Within rev-vdW-DF2, Ga2 Ge2 Se5 (No. 164) is found to have an average volume per atom of 22.2 Å^3/atom. Experiment gives Au2Bi (Fd-3m) a volume of 20.87 Å³/atom (diffraction). Au2Bi (Fd-3m) was studied in revTPSS, where its average volume per atom equals 21.0 Å^3/atom. ScIrSb (P-62m) was studied in DFT-r2SCAN, where its average volume per atom equals 19.0 Å^3/atom. Ta1 W7 (No. 12) was studied in DFT-PBEsol, where its average volume per atom equals 15.9 Å^3/atom. Mo2 O11 Ta2 (No. 166) was studied in PBE+D3(BJ), where its average volume per atom equals 15.7 Å^3/atom. Cd2 O6 Sn1 Ti1 (No. 146) (+0.8% biaxial strain in the (0001) plane) was studied in PET-MAD-S 1.6 (machine-learned potential), where its average volume per atom equals 12.5 Å^3/atom. As measured, Cs2NaYCl6 (Fm-3m) has a volume of 30.97 Å³/atom (diffraction). Cs2NaYCl6 (Fm-3m) was studied in DFT-PBEsol, where its average volume per atom equals 30.3 Å^3/atom. ordered Mg0.5Zn0.5S0.5Se0.5 (No. 156) was studied in WC, where its average volume per atom equals 22.4 Å^3/atom. Measurements on Zr3N4 (I-43d) find a volume of 10.94 Å³/atom (diffraction). spinel zirconium(IV) nitride was studied in SCAN, where its average volume per atom equals 13.6 Å^3/atom. Within PET-MAD-S 1.6 (machine-learned potential), Mo3 Nb3 Ti2 (No. 25) (-1.2% biaxial strain in the (010) plane) is found to have an average volume per atom of 16.7 Å^3/atom. Within Stillinger-Weber (force field), ordered Cd0.875Zn0.125S0.5Te0.5 (No. 160) (+1% uniaxial strain along [0001]) is found to have an average volume per atom of 28.3 Å^3/atom. Cd2 Zn1 (No. 194) (at 6 GPa) was studied in PET-OMat-S (machine-learned potential), where its average volume per atom equals 18.7 Å^3/atom. Within DFT-PBEsol, BaSnF6 (barium hexafluorostannate) (No. 148) is found to have an average volume per atom of 21.8 Å^3/atom. Within DFT-PBE, YZnIn (Imma) (-1.5% uniaxial strain along [010]) is found to have an average volume per atom of 22.2 Å^3/atom. ordered In0.25Ga0.75Se0.625S0.375 (No. 156) (-0.75% biaxial strain in the (0001) plane) was studied in PET-OMat-S+D3(BJ) (machine-learned potential), where its average volume per atom equals 24.2 Å^3/atom. Within DFT-r2SCAN, Hf1 Mo1 N2 (No. 164) (+1.5% uniaxial strain along [1-100]) is found to have an average volume per atom of 11.0 Å^3/atom.